| Compound | experimental value | Functional | Remark | V/N [Å^3/atom] |
|---|---|---|---|---|
| alpha-manganese(II) molybdate | volume 14.23 Å³/atom (diffraction) | PBE+D3 | D3 may have made this false | 14.0 |